{"compound": "FePt3Pd12", "space_group": "P4/mmm", "system": "at a pressure of 10 GPa", "method": "MACE-MPA-0 (machine-learned potential)", "V/N [Å^3/atom]": 14.5}
{"compound": "YInOTe2", "space_group": "P4/nmm", "method": "MACE-MPA-0 (machine-learned potential)", "V/N [Å^3/atom]": 27.1}
{"compound": "Ag4Au5Pd", "space_group": "P2/m", "method": "r²SCAN", "V/N [Å^3/atom]": 17.1}
{"compound": "CuNbO3", "space_group": "P21/c", "system": "+2% biaxial strain in the (001) plane", "method": "DFT-LDA", "V/N [Å^3/atom]": 10.8, "experiment": "unstrained CuNbO3 (C2/m): volume = 13.54 Å³/atom (diffraction)"}
{"compound": "CaWSe4", "space_group": "I41/a", "method": "r²SCAN", "V/N [Å^3/atom]": 28.2}
{"compound": "LiO2Br", "space_group": "P42/ncm", "system": "+1.2% (001) biaxial strain", "method": "MACE-MPA-0+D3(BJ) (machine-learned potential)", "V/N [Å^3/atom]": 13.9}
{"compound": "AuPbBi", "space_group": "P3m1", "method": "GGA-PBEsol", "V/N [Å^3/atom]": 28.1}
{"compound": "Ba3SrTa2O9", "space_group": "P63/m", "system": "+2.4% (0001) biaxial strain", "method": "r²SCAN", "V/N [Å^3/atom]": 16.9, "experiment": "unstrained Ba3SrTa2O9 (P63/m): volume = 16.35 Å³/atom (diffraction)"}